Computed values

ScTiN2 in P4/mmm (at 15 GPa) was studied in DFT (PBEsol), where its volume equals 9.6 Å³ per atom. NbW2MoS8 in P3m1 was studied in GFN1-xTB (tight binding), where its volume equals 17.0 Å³ per atom. Within r2SCAN meta-GGA, TaVO$_5$ in P2/m, no. 10 (at 2.5 GPa) is found to have a volume of 12.3 Å³ per atom. Measurements on TaVO5 (Pnma) at ambient pressure find a volume of 16.19 Å³/atom (diffraction). Within SevenNet-0 (machine-learned potential), NaTlZn$_2$F$_6$ in Pmm2, no. 25 (at 2.5 GPa) is found to have a volume of 13.7 Å³ per atom. RuNi$_2$Si$_6$ in P$\bar{3}$m1, no. 164 (+2.4% biaxial strain in the (0001) plane) was studied in PET-OMat-S (machine-learned potential), where its volume equals 14.4 Å³ per atom. RhRu2Ni in P3m1 was studied in PET-OMat-S (machine-learned potential), where its volume equals 13.2 Å³ per atom. Within DFT-LDA, MgGa$_2$P$_2$ in R$\bar{3}$m, no. 166 is found to have a volume of 18.6 Å³ per atom. Within DFT-LDA, SnPbSi$_6$ in P$\bar{4}$2m, no. 111 is found to have a volume of 23.2 Å³ per atom. MgHgW2O8 in P2 was studied in PET-OMat-S (machine-learned potential), where its volume equals 12.7 Å³ per atom. MnMg in Pm-3m was studied in DFT (PBEsol) (remark: not the ground state; doubtful), where its volume equals 16.1 Å³ per atom. Fe$_6$CoPt in P4/mmm, no. 123 (+1% biaxial strain in the (001) plane) was studied in PET-OMat-S (machine-learned potential), where its volume equals 12.4 Å³ per atom. TiReS2Se2 in P-6m2 (at 6 GPa) was studied in PBE+D3(BJ), where its volume equals 17.4 Å³ per atom. Within MACE-MPA-0+D3(BJ) (machine-learned potential), Ga2AlP2N in P3m1 (-0.5% biaxial strain in the (11-20) plane) is found to have a volume of 16.9 Å³ per atom. ordered HgS$_{0.75}$Te$_{0.25}$ in I$\bar{4}$2m, no. 121 (Fmm2 order) was studied in DFT (PBEsol), where its volume equals 27.6 Å³ per atom. Within PET-OMat-S (machine-learned potential), ZrVN$_2$ in Pmm2, no. 25 is found to have a volume of 10.5 Å³ per atom. TiNb$_3$C$_2$N$_2$ in R3m, no. 160 was studied in DFT (PBEsol), where its volume equals 10.5 Å³ per atom. C40 VSi$_2$ in P6$_4$22, no. 181 (-3% biaxial strain in the (10-10) plane) was studied in DFT (PBE), where its volume equals 12.2 Å³ per atom. Experimentally, unstrained VSi2 (P6422) has a volume of 12.82 Å³/atom (diffraction). Within DFT (PBEsol), Cd4Hg4Te7Se in P3m1 (+1.6% biaxial strain in the (10-10) plane) is found to have a volume of 34.2 Å³ per atom. BaTiO$_3$ in Amm2, no. 38 was studied in PBEsol+U (remark: doubtful), where its volume equals 12.8 Å³ per atom. In the lab, BaTiO3 (Amm2) shows a volume of 12.87 Å³/atom (diffraction). AgAsS$_2$ in R$\bar{3}$m, no. 166 was studied in DFT (PBE), where its volume equals 19.2 Å³ per atom. In the lab, AgAsS2 (R-3) shows a volume of 21.44 Å³/atom (diffraction). Bi$_2$RuVO$_6$ in P4/mmm, no. 123 (at 8 GPa) was studied in SevenNet-l3i5 (machine-learned potential), where its volume equals 11.9 Å³ per atom. Within rigid-ion Morse (force field), ordered Mg$_{0.5}$Zn$_{0.5}$O in P3m1, no. 156 (at 1.5 GPa) is found to have a volume of 11.7 Å³ per atom. Within DFT (PBE), BaSrOS in R3m, no. 160 is found to have a volume of 24.9 Å³ per atom. monoclinic MnSb$_2$S$_4$ (+0.75% biaxial strain in the (001) plane) was studied in r2SCAN+rVV10, where its volume equals 23.6 Å³ per atom. In the lab, unstrained MnSb2S4 (Pnma) shows a volume of 22.45 Å³/atom (diffraction). ScTaO$_4$ in Cmmm, no. 65 was studied in DFT (PBEsol), where its volume equals 11.8 Å³ per atom. Within PET-MAD-S 1.6 (machine-learned potential), PbAs$_2$S$_4$ in Pnma, no. 62 is found to have a volume of 23.9 Å³ per atom. In the lab, it shows a volume of 23.16 Å³/atom (diffraction). Within DFT (PBEsol), Hf3Nb3C4 in P3m1 (at 2.5 GPa) is found to have a volume of 13.8 Å³ per atom. Within MACE-MPA-0 (machine-learned potential), CSi$_7$ in R3, no. 146 is found to have a volume of 15.8 Å³ per atom. Within DFT (PBE), SnWO5 in Pm (+1.5% biaxial strain in the (010) plane) is found to have a volume of 14.4 Å³ per atom. ScBiFe$_2$O$_6$ in R3, no. 146 (spins alternating (0001) planes) was studied in DFT (PBEsol), where its volume equals 11.4 Å³ per atom. Within MACE-MPA-0 (machine-learned potential), Al$_2$Ir in P4/mmm, no. 123 is found to have a volume of 17.0 Å³ per atom. CeNiSn in P6$_3$/mmc, no. 194 was studied in PET-OMat-S (machine-learned potential), where its volume equals 22.1 Å³ per atom. When CeNiSn (Pnma) is measured, the volume is 21.77 Å³/atom (diffraction).